LiSr2RhH6 [#225] | linear response in r²SCAN | electron-phonon coupling λ in r2SCAN 0.46
Ti3In [Pm-3n] | linear response in r²SCAN | electron-phonon coupling λ in r2SCAN 0.60
Hf3Tc3BeGe2 [#189] | linear response in r²SCAN | electron-phonon coupling λ in r2SCAN 0.45
Y2TcH6 [#225] | linear response in r²SCAN | electron-phonon coupling λ in r2SCAN 1.59
YRu3B2 [#191] | linear response in r²SCAN | electron-phonon coupling λ in r2SCAN 0.66 [experiment: electron–phonon coupling constant 0.43 (polycrystal, by McMillan's formula, inverted McMillan formula)]
cubic antiperovskite La3AlN | linear response in r²SCAN | electron-phonon coupling λ in r2SCAN 0.37
TiRuIrIn [#131] | linear response in r²SCAN | electron-phonon coupling λ in r2SCAN 0.10
YAlSi2 [#164] | linear response in r²SCAN | electron-phonon coupling λ in r2SCAN 0.39
RaNbO3 [#221] | linear response in r²SCAN | electron-phonon coupling λ in r2SCAN 0.21
TiAl2Si [I4/mmm] | linear response in r²SCAN | electron-phonon coupling λ in r2SCAN 0.50
ReBe4Si [#216] | linear response in r²SCAN | electron-phonon coupling λ in r2SCAN 0.71
LuYAg2 [Fm-3m] | linear response in r²SCAN | electron-phonon coupling λ in r2SCAN 0.34
Ti3GeC2 [#194] | linear response in r²SCAN | electron-phonon coupling λ in r2SCAN 0.27
CaGaSi [#187] | linear response in r²SCAN | electron-phonon coupling λ in r2SCAN 1.08
Zr3TcOs2 [Immm] | linear response in r²SCAN | electron-phonon coupling λ in r2SCAN 0.13
Sc3PbC [#221] | linear response in r²SCAN | electron-phonon coupling λ in r2SCAN 0.19
ThBiSb [P4/nmm] | linear response in r²SCAN | electron-phonon coupling λ in r2SCAN 0.28
SrAl4 [#139] | linear response in r²SCAN | electron-phonon coupling λ in r2SCAN 0.35
TiRuRhIn [P4/nmm] | linear response in r²SCAN | electron-phonon coupling λ in r2SCAN 0.05
Pt5PbSi [#123] | linear response in r²SCAN | electron-phonon coupling λ in r2SCAN 0.17
BaIr2H7 [#65] | linear response in r²SCAN | electron-phonon coupling λ in r2SCAN 0.42
La4Bi3Te [#221] | linear response in r²SCAN | electron-phonon coupling λ in r2SCAN 0.18
B2 TiRu [Pm-3m] | linear response in r²SCAN | electron-phonon coupling λ in r2SCAN 0.13
Ba4HgGa [#123] | linear response in r²SCAN | electron-phonon coupling λ in r2SCAN 0.32
Mo3Re [#225] | linear response in r²SCAN | electron-phonon coupling λ in r2SCAN 1.01 [experiment: Re0.25Mo0.75 (alloy, Im-3m): electron–phonon coupling constant 0.69 (by McMillan's formula, McMillan formula)]
Li2Ti4N5 [#164] | linear response in r²SCAN | electron-phonon coupling λ in r2SCAN 0.99